DFT results

crystal  symmetry  case  theory  volume [Å³/atom]  measured
tetragonal Zr2InZn  P4/mmm  -  r²SCAN+SOC  20.1  -
La2Zn3Cd  P-6m2  -  PET-OMat-S (machine-learned potential)  24.3  -
tetragonal Pd7Tl  I4/mmm  -  DFT (PBEsol)  15.3  -
triclinic AlPOS3  P1  -  MACE-MPA-0 (machine-learned potential)  21.7  -
hexagonal ordered W0.5Mo0.5S2  P-6m2  +4.5% biaxial strain in the (0001) plane  r²SCAN+rVV10  19.4  -
triclinic CaZrPbO5  P-1  -  PET-OMAD-S (machine-learned potential)  14.1  -
hexagonal GeO2  -  -  WC  13.3  volume 13.53 Å³/atom (diffraction)
Hf2SnSe4Te2  P3m1  -  rVV10  28.4  -